DFT results

formula; symmetry; case; theory; remark; result; experiment
Y₂CI₂; -; Hf_Y center in a sheet, 1 in 14; vdW-DF2; doubtful; "total spin magnetic moment of the cell 0.308 μ_B; max. atomic spin moment m_s 0.017 μ_B"; -
magnesium metagermanate ilmenite; -; Lu_Mg center, 1 in 8; r2SCAN; -; "computed largest eigenvalue gap in the neighborhood of the Fermi level 4.370 eV; computed E_gap (HOMO-LUMO) 0.000 eV"; undoped MgGeO3 (Pbca): optical gap 5.68 eV (polycrystal, 295 K, diffuse reflectance)
Hg2Mg3STe3Se; Pm; -; r2SCAN; -; alloy formation enthalpy from the R3m parent compounds Hg₂Mg₃SSe₄ and Hg₂Mg₃STe₄ -2.882 meV per atom; -
CaVB₄; No. 191; -; mBEEF; -; electronic DOS in a window of about ±0.4 eV centered on the Fermi energy 0.339 states/eV per atom; -
TaFe4Zn; F-43m; neutral N interstitial, 24-atom cell; PBEsol; -; "electronic DOS in a window of about ±0.4 eV centered on the Fermi energy 0.843 states/eV per atom; spin polarization near the Fermi level -10.16 %; total spin magnetic moment of the cell 20.15 μ_B; max. atomic spin moment m_s 1.701 μ_B"; -
RuCuAl₆; No. 10; -; r2SCAN+rVV10; -; electronic DOS in a window of about ±0.4 eV centered on the Fermi energy 0.394 states/eV per atom; -
ScTaCo₂Bi₂; No. 31; (1 0 0) face, 8.6 Å film; SevenNet-0 (machine-learned potential); -; specific surface energy 1.0 J/m2; -
Ag₂V₃S₆Se; No. 157; Se_Ag× center, 36-atom cell; PBEsol+DMFT; -; "maximum long-time d-shell magnetic moment in the paramagnetic phase 0.346 μ_B; largest instantaneous d-shell magnetic moment 1.833 μ_B"; -
Ti₈GaC₄; No. 87; -; r2SCAN; -; "unit-cell edge length a 10.55 Å; c 3.111 Å"; -
FeCo₄Ni₇; No. 2; (0 0 1) face, 12.0 Å film; r2SCAN; -; specific surface energy 2.3 J/m2; -
Fe3CoB2; Fmm2; -; PBEsol; -; heat of formation -0.4 eV atom⁻¹; -
SnAt₂; No. 186; isolated sheet, 3 layers; r2SCAN+rVV10; -; m_h* (harmonic average over directions) 1.970 m₀; -
ZrPtSi; No. 186; (10-10) face, 7.3 Å film; HSE06; doubtful: it includes the strain energy of another functional's geometry; specific surface energy 2.3 J/m2; -
LiNbWO₆; No. 113; (1 0 0) face, 9.4 Å film; sX-LDA; -; computed smallest direct gap 4.202 eV; -
SrLa₂Ni₉; No. 166; Sr_La× center, 36-atom cell; HSE06; doubtful; total spin magnetic moment of the cell 10.02 μ_B; -
Ti2TaMo3; P3m1; neutral Mo vacancy (next to 3 Mo, 3 Ta and 2 Ti), 36-atom cell; r2SCAN; -; electronic DOS in a window of about ±0.4 eV centered on the Fermi energy 1.018 states/eV per atom; -